DFT results

Formula; Symmetry; System; expt.; Theory; Remark; Calculated band-gap energy [eV]
HfZrO4; R-3m; -; -; HSE06; -; 5.1
α-Ge3N4; -; -; -; HSE06@PBE; -; 3.7
InGaBi2; R3m; -; -; HSE03; -; 0.0
CuTa3O8; Pmmn; on the lattice of NaTa3O8; -; PW91; -; 0.5
rutile SnO2; -; at 12 GPa; SnO2 (rutile, P42/mnm) at ambient pressure: band gap = 3.59 eV (direct forbidden); GGA-PBEsol; doubtful; 1.5
cubic SrTiO3; Pm-3m; -; band gap = 3.2 eV (298 K); HSEsol; -; 3.3
PbSnTe2; P4/mmm; +2.4% uniaxial strain along [001]; -; GGA-PBEsol; -; 0.0
GeO2; Pccn; -; GeO2 (rutile, P42/mnm): optical gap = 5.35 eV (direct-allowed transition); HSE06@PBE; -; 5.2
halite (NaCl); -; -3% uniaxial strain along [111]; unstrained NaCl (Fm-3m): band gap = 8.8 eV (single crystal, approximate, from Wannier-Mott exciton series limit); HSE06@PBE; -; 6.4
Zn2SnGeO6; C2/m; +2% uniaxial strain along [001]; -; GGA-PBEsol; -; 1.4
Cd2TeS; P-4m2; -; -; r²SCAN; -; 0.9
SnZn2Te3; I4/mmm; -; -; PBE+rVV10L; -; 0.0
wurtzite MgO; P63mc; +2% biaxial strain in the (10-10) plane, other dimensions held; unstrained MgO (Fm-3m): band gap = 7.8 eV; LDA; -; 3.1
Be3ZnSe4; R3m; -; -; LDA; -; 2.0
Ba2ZrTiO6; P4mm; -; Ba2ZrTiO6 (alloy, Pm-3m): band gap = 3.3 eV (diffuse reflectance); GGA-PBE; -; 1.8
SnSiGe2; R3m; -2.4% uniaxial strain along [0001]; -; r²SCAN; -; 0.0
Ag3Cu3Sn2; Pmm2; +0.75% biaxial strain in the (100) plane; -; GGA-PBE; -; 0.0
Pb2HfSnO6; P4/mmm; -; -; PBE0@PBE; -; 4.3
PbGeSe3; P3m1; +3% biaxial strain in the (0001) plane, other dimensions held; -; r2SCAN+rVV10; doubtful: it relaxed to a cell whose proportions differ from the given one's by over 8%; 0.0
Ga2AlN3; C2/c; -; Ga2AlN3 (alloy, P63mc): band gap = 4.09 eV (film, photoluminescence peak); LDA; -; 1.2
In2Al3As5; C2; -2% biaxial strain in the (001) plane; -; r²SCAN; -; 1.4
TaNbP2; Pmm2; +2% uniaxial strain along [010]; -; revPBE; -; 0.0
B2 AgCd; -; -; band gap = 0 eV (metallic, no gap); MS2; -; 0.0
Ni2GeO4; Fd-3m; spins alternating (001) planes; -; PBE0; -; 4.4